{"compound": "Pb2CGe", "space_group": "Cm, no. 8", "method": "DFT-PBEsol", "formation energy [eV/atom]": 0.95}
{"compound": "SrCaTi2O6", "space_group": "P4/mmm, no. 123", "method": "DFT-HSE06", "computed smallest direct gap [eV]": 3.380}
{"compound": "Sn2Si7C", "space_group": "P1", "system": "-1.2% biaxial strain in the (001) plane", "method": "SevenNet-l3i5 (machine-learned potential)", "remark": "doubtful: it relaxed to a cell whose proportions differ from the given one's by over 8%", "energy relative to the unstrained cell [meV/atom]": 1.968, "mean in-plane stress, positive in tension [GPa]": -1.290}
{"compound": "RuCo5", "space_group": "Amm2", "system": "-3% biaxial strain in the (100) plane", "method": "DFT-PBE", "density of states within about 0.2 eV of the Fermi level [states/eV per atom]": 1.166, "spin polarisation near the Fermi level [%]": -11.99, "largest spin moment on one atom [μB]": 1.627}
{"compound": "InGaSe2", "space_group": "R3m, no. 160", "method": "PBEsol+D3(BJ)", "computed smallest direct gap [eV]": 0.386}
{"compound": "MoAsI", "space_group": "Pnma", "system": "-1% biaxial strain in the (001) plane", "method": "PBE+D3(BJ)", "volume [Å³/atom]": 21.8}
{"compound": "KLaTi2O6", "space_group": "Amm2, no. 38", "method": "SevenNet-0+D3(BJ) (machine-learned potential)", "shear modulus (Hill average) [GPa]": 69.22, "Young's modulus (Hill average) [GPa]": 179.5, "Poisson's ratio (Hill average)": 0.297, "longitudinal speed of sound in a polycrystal [km/s]": 6.839, "transverse speed of sound in a polycrystal [km/s]": 3.676, "elastic Debye temperature [K]": 534.0}
{"compound": "Na6SnWO8", "space_group": "P2", "method": "DFT-PBEsol", "remark": "doubtful", "hole mass (harmonic mean over directions) [m_e]": 2.667}
{"compound": "L12 Pt3Zn", "space_group": "Pm-3m", "method": "WC+SOC", "density of states within about 0.2 eV of the Fermi level [states/eV per atom]": 0.899, "mean Fermi velocity [10⁵ m/s]": 3.682}
{"compound": "Ga3AlO6", "space_group": "R3, no. 146", "system": "(0001)-plane biaxial strain: -3%", "method": "MACE-MPA-0 (machine-learned potential)", "volume [Å³/atom]": 9.3}
{"compound": "Al3B5N8", "space_group": "P3m1, no. 156", "method": "PBE+D2", "density of states within about 0.4 eV of the Fermi level [states/eV per atom]": 0.168}
{"compound": "Cu2MnSnTe4", "space_group": "I-42m, no. 121", "method": "RPBE", "magnetic moment [μB/atom]": 0.57}
{"compound": "BaCaCd4Sb4", "space_group": "P2/m, no. 10", "method": "DFT-PBE", "lowest optical phonon at the zone centre (negative if imaginary) [cm⁻¹]": 40.39}
{"compound": "Ge3Si5", "space_group": "Amm2, no. 38", "system": "lattice parameters set to Pb3Si5 values", "method": "DFT-PBE", "computed band gap [eV]": 0.00}
{"compound": "ZrGeO4", "space_group": "C2/m, no. 12", "method": "DFT-PBEsol", "volume [Å³/atom]": 12.9, "experiment": "ZrGeO4 (I41/a): volume = 10.41 Å³/atom (diffraction)"}
{"compound": "Cu2InAlO4", "space_group": "P-6m2, no. 187", "system": "pressurized to 4 GPa", "method": "DFT-PBEsol", "change in volume [%]": -2.668}